First-principles data

formula; space group; functional; result; measured
Ni3GaO7; P-1, no. 2; r²SCAN; "shear modulus 59 GPa; Young's modulus of elasticity 152 GPa"; -
C15 ZrCr2; -; GGA-PBEsol; cell volume per atom 14.6 Å3/atom; volume = 15.65 Å³/atom (diffraction)
AlSiAsO5; C2/c, no. 15; r²SCAN; calculated band gap Eg 4.44 eV; -
LiSr2Ge3; Fddd, no. 70; r²SCAN+rVV10, from the Fermi surface; mean plasma energy ħω_p 0.81 eV; -
Co2AlSi2; P3m1, no. 156; r²SCAN; enthalpy of formation -0.48 eV atom⁻¹; -
Cs6Cu2Si2Te7Se; Cm, no. 8; r²SCAN; bulk modulus 14 GPa; -
Na2AgPS4; I-42m, no. 121; r²SCAN; bulk modulus 33 GPa; -
PbSb4Te7; P-3m1; rev-vdW-DF2; cell volume per atom 33.0 Å3/atom; -